How well do first-principles methods describe C27H22N2O (P-1)?

### Volume
| source | value | notes |
|---|---|---|
| PET-MAD-S 1.6+D3(BJ) (machine-learned potential) | 8.985 Å³/atom | calculated |
| rVV10 | 8.867 Å³/atom | calculated |
| lab | 9.21 Å³/atom | 110 K, diffraction |